Relaxed structures from a DFT study of P on Sb's site in Sb2S3 (Pnma)

They can include metastable forms and reference structures, such as a clean host or a free molecule. Learned potentials proposed many of the starting structures, and made any amorphous part.

A periodic cell (PS36Sb23, charge -2), relaxed in DD-RSH-CAM:
60
Lattice="0 0 -11.2231 0 -11.4668 0 -11.522 0 0" pbc="T T T"
Sb -9.653 -6.794 -10.337
Sb -5.657 -6.804 -10.308
Sb -1.872 -6.77 -10.342
S -9.576 -1.402 -10.21
S -5.759 -1.399 -10.211
S -1.905 -1.433 -10.225
S -9.553 -9.147 -9.674
S -1.914 -9.128 -9.664
S -5.814 -9.149 -9.64
Sb -11.515 -2.532 -8.972
Sb -7.67 -2.508 -8.998
Sb -3.833 -2.542 -9.014
S -11.496 -6.262 -8.76
S -7.677 -6.218 -8.722
S -3.803 -6.243 -8.748
S -11.476 -0.558 -7.436
S -7.644 -0.575 -7.39
S -3.816 -0.573 -7.433
Sb -7.655 -8.155 -6.905
Sb -3.276 -8.883 -6.758
S -5.699 -3.461 -6.679
S -1.875 -3.449 -6.718
S -9.578 -3.461 -6.648
P -0.644 -8.922 -6.451
S -1.736 -7.183 -5.875
S -5.741 -7.113 -5.871
Sb -1.861 -1.183 -5.786
S -9.405 -6.986 -5.738
Sb -5.761 -1.251 -5.625
Sb -9.495 -1.23 -5.624
Sb -7.762 -4.768 -4.996
Sb -3.935 -4.578 -4.942
Sb -0.006 -4.538 -4.921
S -7.695 -9.976 -4.6
S -3.775 -10.042 -4.554
S -0.185 -9.948 -4.62
S -7.652 -2.323 -3.993
S -3.825 -2.334 -3.965
S -11.484 -2.294 -3.939
Sb -5.809 -8.865 -3.299
Sb -9.519 -8.8 -3.257
S -5.73 -5.173 -3.168
S -1.889 -5.151 -3.164
S -9.573 -5.136 -3.162
Sb -1.962 -8.8 -2.993
S -9.667 -10.912 -1.911
S -5.716 -10.929 -1.889
S -1.924 -10.906 -1.788
Sb -9.521 -3.106 -1.684
Sb -5.713 -3.144 -1.706
Sb -1.856 -3.144 -1.699
S -7.7 -8.059 -1.323
S -0.008 -8.026 -1.165
S -3.869 -8.028 -1.143
S -11.438 -4.18 -0.436
S -7.619 -4.211 -0.412
S -3.792 -4.188 -0.422
Sb -7.71 -10.214 -0.155
Sb -11.488 -10.199 -0.027
Sb -3.885 -10.207 -0.025
